* Ti2MoPb in Fm-3m: r²SCAN bulk modulus 150 GPa
* perovskite gadolinium scandium oxide: r2SCAN, at 300 K with vibrations volume at 300 K with vibrations by r2SCAN 12.64 Å³ per atom; vs experimental value: volume 12.47 Å³/atom (diffraction)